Simulation summary

Q: What does PET-OMat-S (machine-learned potential) give for Ga5AlN6 (space group R3)?
A: The E_f is -0.68 eV atom⁻¹.

Task: estimate the PET-OMAD-S (machine-learned potential) result for Hf3ZrCN3 (space group Pm).
Answer: E_f -1.65 eV atom⁻¹

Q: What does PBE+U give for CsRbVF6 (space group Cmcm)?
A: The E_f is -3.18 eV atom⁻¹.

Task: estimate the PW91 result for SrBaF4 (space group P4/mmm).
Answer: E_f -3.92 eV atom⁻¹

Q: What does GGA-PBEsol give for ordered SnS0.5Se0.25Te0.25 (space group C2/m)?
A: The E_f is -0.40 eV atom⁻¹.

Task: estimate the PET-MAD-S 1.6 (machine-learned potential) result for GaP (space group R-3m).
Answer: E_f -0.39 eV atom⁻¹
Experiment gives GaP (cubic, F-43m) a formation enthalpy of -102 kJ/mol, or -0.529 eV/atom.

Q: What does GGA-PBE give for CsSnF3 (space group Pm-3m) (remark: doubtful: it includes the strain energy of another functional's geometry)?
A: The E_f is -2.43 eV atom⁻¹.

Task: estimate the optB88-vdW result for ordered SnS1.25Se0.75 (space group P3m1) (remark: doubtful: it includes the strain energy of another functional's geometry).
Answer: E_f -0.22 eV atom⁻¹

Task: estimate the r²SCAN result for LiVP3O10H (space group C2) (remark: doubtful: it includes the strain energy of another functional's geometry).
Answer: E_f -2.26 eV atom⁻¹

Task: estimate the GGA-PBEsol result for W2CSi (space group R-3m).
Answer: E_f 0.04 eV atom⁻¹

Task: estimate the PET-OMat-S (machine-learned potential) result for Fe3NiB2 (space group Fmm2).
Answer: E_f -0.27 eV atom⁻¹

Q: What does MACE-MPA-0 (machine-learned potential) give for InAl3NAs3 (space group Cm)?
A: The E_f is -0.31 eV atom⁻¹.

Q: What does GGA-PBE give for Cd2B2O5 (space group P-1)?
A: The E_f is -1.85 eV atom⁻¹.

Task: estimate the GGA-PBE result for Be3CdO4 (space group Amm2).
Answer: E_f -2.05 eV atom⁻¹

Task: estimate the LDA+SOC result for ScB2N3 (space group C2/m) (remark: doubtful: it includes the strain energy of another functional's geometry).
Answer: E_f -1.23 eV atom⁻¹

Q: What does GGA-PBE give for AlYLu2O6 (space group R32) (remark: doubtful: it includes the strain energy of another functional's geometry)?
A: The E_f is -3.13 eV atom⁻¹.

Task: estimate the GGA-PBE result for CoPt (space group Pm-3m).
Answer: E_f 0.10 eV atom⁻¹
Experimentally, CoPt (P4/mmm) has a formation enthalpy of -25 kJ/mol (thermochemical compilation).

Q: What does PET-MAD-S 1.6 (machine-learned potential) give for Sc2GaN3 (space group I4/mmm)?
A: The E_f is -1.51 eV atom⁻¹.

Q: What does PET-OMat-S (machine-learned potential) give for Ga4PAs2Sb (space group Cm)?
A: The E_f is -0.27 eV atom⁻¹.

Q: What does PET-OMat-S (machine-learned potential) give for ordered Zr0.5Ti0.5Ge0.75Si1.25 (space group C2)?
A: The E_f is -0.48 eV atom⁻¹.

Q: What does SevenNet-0 (machine-learned potential) give for Hf4CN2 (space group I4/mmm)?
A: The E_f is -1.36 eV atom⁻¹.

Task: estimate the revPBE result for FeGeSi (space group Fmmm) (remark: doubtful: it includes the strain energy of another functional's geometry).
Answer: E_f -0.09 eV atom⁻¹

Q: What does GGA-PBE give for ilmenite CdSnO3 (space group R-3)?
A: The E_f is -1.40 eV atom⁻¹.

Q: What does DFT-LDA give for ordered In0.2Ga0.6Al0.2N (space group R3m) (remark: doubtful: it includes the strain energy of another functional's geometry)?
A: The E_f is -0.94 eV atom⁻¹.